Simulation summary

orthorhombic CuGeO3, two-dimensional crystal, 2 monolayers by HSE06+D3(BJ) (remark: not the ground state) → theoretical E_gap 3.34 eV [expt.: bulk CuGeO3 (Pmma): optical gap = 3.5 eV (roughly, at an unstated temperature, from the absorption edge)]
orthorhombic WAlO4(100) surface in Cmmm, 15.9 Å thick layer by DFT (PBEsol) → electronic DOS in a window of about ±0.2 eV centered on the Fermi energy 0.125 states/eV per atom
Zr2Ti2CrN5 in I4/mmm, neutral N vacancy (next to 1 Cr, 1 Ti and 4 Zr), 50-atom cell, from the pure elements by DFT (PBEsol) → formation enthalpy 2.93 eV
rhombohedral CaCu2Al(11-20) surface in R3m, 6.3 Å thick layer by DFT (PBEsol) → work function 3.65 eV